{"compound": "AuBr2Cl4Fr2Sc", "space_group": "I4/mmm", "method": "DFT (r2SCAN)", "crystallographic density Dx [g/cc]": 4.966, "mean nearest-neighbour (NN) spacing [Å]": 2.732, "a-axis lattice constant [Å]": 7.978, "lattice constant c [Å]": 10.40, "average Au-site bond length (6 nearest neighbors) [Å]": 2.943}
{"compound": "AgPd2Sc", "space_group": "P4/mmm", "method": "LDA (VWN)", "D(E) averaged from about 0.2 eV below to about 0.2 eV above EF [states/eV per atom]": 0.453, "average vF [10⁵ m/s]": 2.106}
{"compound": "CGe3Si4", "space_group": "P-4m2", "method": "AM05", "formation energy from the elements [eV/atom]": 0.26}
{"compound": "Li2O4Rb2Th", "space_group": "C2/m", "system": "+2.25% biaxial (010) strain at constant perpendicular cell length", "method": "DFT (r2SCAN)", "mean nearest-neighbour (NN) spacing [Å]": 2.260, "min. O–1NN distance [Å]": 1.979, "d_max from O to its first coordination shell [Å]": 2.330}
{"compound": "IrNaSSe", "space_group": "R3m", "method": "vdW-DF2", "effective mass of electrons [m_0]": 0.29}
{"compound": "GeRu", "space_group": "P6/mmm", "method": "PBEsol+DMFT", "highest long-lived on-site d-electron moment in the paramagnetic (PM) phase [μ_B]": 0.294, "maximum instantaneous local moment of a d shell [μ_B]": 1.497, "quasi-particle mass in units of the bare band mass": 1.379}
{"compound": "fct CoPt", "method": "mBEEF", "net spin moment [μ_B/atom]": 1.18, "lab value": "net moment 1.2 μB/atom"}
{"compound": "Li2PbSe2", "space_group": "P-3m1", "method": "DFT (PBEsol)", "formation energy from the elements [eV/atom]": -0.95}
{"compound": "B4PAsSb2", "space_group": "R3m", "method": "DFT (PBEsol)", "remark": "doubtful", "direction-averaged optical dielectric constant": 10.68, "directionally averaged long-wavelength refractive index": 3.268}
{"compound": "gallium(I) oxide", "space_group": "P6_3mc", "method": "DFT (PBEsol)", "D(E) averaged from about 0.2 eV below to about 0.2 eV above EF [states/eV per atom]": 0.149}
{"compound": "ordered Ba0.25Sr0.75C2", "space_group": "C2", "method": "PET-OMat-S (machine-learned potential)", "arithmetic mean of the Voigt and Reuss shear moduli [GPa]": 13.73, "modulus of elasticity (Hill average) [GPa]": 37.34, "frequency of the highest optical mode at Γ in the computed cell [cm⁻¹]": 1870, "enthalpy of mixing ΔH_mix from the C2/c end members BaC2 and SrC2 [meV/atom]": 5.126, "Poisson's ratio from the Hill-averaged bulk and shear moduli": 0.360, "longitudinal wave speed cL in a polycrystal [km/s]": 4.339}
{"compound": "CaF10SrTi2", "space_group": "C2", "method": "r2SCAN+rVV10", "remark": "doubtful", "effective mass of electrons [m_0]": 4.82}
{"compound": "ScAlN2", "space_group": "P4/mmm", "system": "+1.2% biaxial strain in the (001) plane", "method": "hybrid DFT (HSE06)", "V/N [Å3/atom]": 10.1}
{"compound": "BrI2La", "space_group": "Cmcm", "system": "biaxially strained by +3% in the (010) plane", "method": "rVV10", "V/N [Å3/atom]": 38.7}
{"compound": "NiSe2", "space_group": "P-3m1", "system": "-1.2% biaxial strain in the (0001) plane", "method": "r2SCAN+D3(BJ)", "lowest zone-center optical phonon frequency (negative if imaginary) [cm⁻¹]": 143.3}
{"compound": "AsAu2Cs2PRb2", "space_group": "Pm", "method": "DFT (PBEsol)", "K0 [GPa]": 19}
{"compound": "Cl6SnZr", "space_group": "R-3", "system": "uniaxially strained by +0.8% along [0001]", "method": "SOGGA", "remark": "without LO-TO splitting", "maximum zone-center phonon frequency (no LO-TO splitting) [cm⁻¹]": 322}
{"compound": "Mg2PtSi2", "space_group": "P4/mbm", "method": "hybrid DFT (HSE06)", "computed bandgap energy [eV]": 0.00}
{"compound": "ordered BaS0.2Se0.8", "space_group": "Immm", "method": "OFR2", "formation energy from the elements [eV/atom]": -2.23}
{"compound": "magnesium nitride", "space_group": "P6_3/mmc", "system": "biaxially strained by -1.5% in the (0001) plane", "method": "hybrid DFT (HSE06)", "lowest zone-center optical phonon frequency (negative if imaginary) [cm⁻¹]": 141.4}
{"compound": "BaCu2Ni", "space_group": "R-3m", "method": "DFT (PBEsol)", "formation energy from the elements [eV/atom]": 0.01}
{"compound": "Cd2HgS6Zn3", "space_group": "P3m1", "system": "biaxially strained by +2% in the (10-10) plane", "method": "DFT (r2SCAN)", "remark": "without LO-TO splitting", "maximum zone-center phonon frequency (no LO-TO splitting) [cm⁻¹]": 328}
{"compound": "Al2BOs2Y", "space_group": "P4/mmm", "method": "DFT (PBEsol)", "D(E) averaged from about 0.2 eV below to about 0.2 eV above EF [states/eV per atom]": 0.381, "arithmetic mean of the Voigt and Reuss shear moduli [GPa]": 103.1, "modulus of elasticity (Hill average) [GPa]": 257.8, "elastic modulus C11 [GPa]": 422.8, "elastic modulus C12 [GPa]": 94.85, "elastic modulus C13 [GPa]": 65.87}
{"compound": "Al4CoCuNi2", "space_group": "Pmmm", "method": "r2SCAN+rVV10", "D(E) averaged from about 0.2 eV below to about 0.2 eV above EF [states/eV per atom]": 0.461}